{"compound": "Ba3SnTi2O9", "space_group": "Cmm2", "method": "r2SCAN", "remark": "doubtful", "hole mass (harmonic mean over directions) [m_e]": 1.183}
{"compound": "ScInGa2O6", "space_group": "R3", "system": "keeping the ScAl2InO6 lattice", "method": "r2SCAN", "remark": "doubtful", "hole mass (harmonic mean over directions) [m_e]": 2.610}
{"compound": "HfNbW2Mo2", "space_group": "Imm2", "method": "PET-MAD-S 1.6 (machine-learned potential)", "lowest optical phonon at the zone centre (negative if imaginary) [cm⁻¹]": 124.2}
{"compound": "TiSiCSn", "space_group": "Pmm2", "method": "rev-vdW-DF2", "magnetic moment [μB per atom]": 0.27}
{"compound": "rhombohedral Sb2Se3", "space_group": "R-3m", "experiment": "Sb2Se3 (Pnma): formation enthalpy -127.7 kJ/mol, or -0.2647 eV/atom (298 K)", "method": "vdW-DF-C09", "formation energy [eV per atom]": -0.30}
{"compound": "trigonal Se", "space_group": "P3121", "experiment": "volume 27.26 Å³/atom (diffraction)", "method": "PBE+SOC", "volume [Å³ per atom]": 29.9}
{"compound": "NiFe", "space_group": "Pmmn", "system": "(001) biaxial strain, ε∥ = +2%, ε⊥ = 0", "experiment": "unstrained Fe0.5Ni0.5 (alloy, Fm-3m): saturation moment per atom 1.56 μB (single crystal, 300 K, disordered, volume magnetization)", "method": "PBEsol", "magnetic moment [μB per atom]": 1.60}
{"compound": "Sr2RuFeO6", "space_group": "I4/mmm", "method": "PBE+U", "largest spin moment on one atom [μB]": 4.260}
{"compound": "K6Si2O7", "space_group": "P21/c", "method": "PBEsol", "electron effective mass [electron masses]": 0.47}
{"compound": "2H-CuInO2", "system": "(0001) biaxial strain, ε = +2.4%", "experiment": "unstrained CuInO2 (R-3m): volume 13.60 Å³/atom (diffraction)", "method": "PET-OMAD-S+D3(BJ) (machine-learned potential)", "volume [Å³ per atom]": 13.8}
{"compound": "PtAgCuAl", "space_group": "Pmmm", "method": "LDA", "volume [Å³ per atom]": 13.9}
{"compound": "Bi2FeAlO6", "space_group": "Amm2", "method": "PBE", "remark": "not the ground state", "magnetic moment [μB per atom]": 0.38}